First-principles data

Crystal & Space group & Case & Method & Remark & Result & experiment \\
\hline
hexagonal chromium disilicide & - & at 3 GPa & PET-OMAD-S (machine-learned potential) & - & cell volume per atom 11.4 Å^3/atom & CrSi2 (P6422) at ambient pressure: volume = 12.02 Å³/atom (diffraction) \\
trigonal ordered Sn0.25Si0.75O2 & No. 156 & - & r²SCAN+rVV10 & - & directionally averaged hole effective mass (harmonic mean) 2.155 m₀ & - \\
rhombohedral Zr2Fe2AsI & No. 160 & at 10 GPa & GW (G0W0 from PBE) & - & computed band gap 0.72 eV & - \\
Al3GaN4 & C2/m & at 6 GPa & revPBE & - & computed direct band gap 3.515 eV & Al0.75Ga0.25N (alloy, wurtzite, P63mc): band gap = 5.25 eV (film, 300 K, deep-UV photoluminescence) \\
tetragonal Sr2ZrSnO6 & No. 87 & - & GGA-PBEsol & - & electron effective mass 0.50 m₀ & - \\
tetragonal MnNi2 & No. 139 & - & GGA-PBE & - & calculated density 8.090 g/cc; mean NN distance 2.510 Å; lattice parameter along the a axis 2.638 Å; unit cell dimension c 10.16 Å; average Mn-site bond length (10 nearest neighbors) 2.551 Å & - \\
AlTaO4 & Cmc21 & - & r²SCAN & doubtful & electron effective mass 2.09 m₀ & - \\
orthorhombic MgCdHF3 & No. 63 & +1.5% biaxial strain in the (001) plane & GGA-PBEsol & - & cell volume per atom 12.6 Å^3/atom & - \\